Formula, Space group, Case, Functional, Remark, Result, measured
SnGe4Si, P3m1, -, DFT (PBE), -, K0 57 GPa, -
NaS, P63/mmc, -, DFT (PBE), -, volume 28.1 Å³ per atom, NaS (R-3m): volume 26.23 Å³/atom (diffraction)
Ba2IrO4, I4/mmm, "+3% uniaxial strain along [100], other dimensions held", MACE-MPA-0 (machine-learned potential), -, lowest Γ-point phonon frequency excluding acoustic modes (imaginary reported as negative) 63.28 cm⁻¹, -
Mn2Ni4InGa, R-3m, -2.4% uniaxial strain along [1-100], r2SCAN meta-GGA, -, average DOS within approximately ±0.2 eV of the Fermi level 0.530 states/eV per atom; spin polarization near the Fermi level -33.21 %; maximum local spin moment 3.740 μ_B, -
PbSi3Ge4, P-4m2, -, DFT (PBEsol), -, formation enthalpy 0.13 eV per atom, -
CrPS4, C2/m, spins alternating (110) planes, r2SCAN meta-GGA, doubtful: it includes the strain energy of another functional's geometry, energy difference ΔE relative to the ferromagnetically initialised solution 34.13 meV per Cr atom, -
NaMnP, P4/nmm, -, MACE-MPA-0 (machine-learned potential), -, K0 38 GPa, -
CdZnTe2, R-3m, -, PET-OMAD-S (machine-learned potential), -, formation enthalpy -0.21 eV per atom, -
Sn4P3, R-3m, -0.75% uniaxial strain along [11-20], MACE-MPA-0 (machine-learned potential), -, volume 23.6 Å³ per atom, -
ordered In0.5Ga0.5AlO3, R3, +1% biaxial strain in the (0001) plane, MACE-MPA-0 (machine-learned potential), -, energy relative to the unstrained structure 2.749 meV per atom; average in-plane stress (tensile positive) 4.340 GPa, -
W2MoReSe8, P3m1, at 2 GPa, DFT (PBE), -, average DOS within approximately ±0.4 eV of the Fermi level 0.251 states/eV per atom; maximum local spin moment 0.000 μ_B, -
La2CoNiS6, R-3, -, RPBE, -, average DOS within approximately ±0.2 eV of the Fermi level 0.525 states/eV per atom; spin polarization near the Fermi level -10.11 %; maximum local spin moment 0.496 μ_B, -
TaMoCo3Ni3, Pm, -, PET-OMat-S (machine-learned potential), -, volume 11.9 Å³ per atom, -
orthorhombic NaOH, -, +4.5% biaxial strain in the (001) plane, r2SCAN meta-GGA, -, calculated electronic band gap 3.30 eV, -
ordered VTa0.5Nb0.5O4, Immm, -, revPBE, -, magnetic moment 0.33 μ_B/atom, -
CoIr3Ni2Si3, P3m1, -, DFT (PBE), -, spin polarization near the Fermi level -19.90 %; maximum local spin moment 1.897 μ_B, -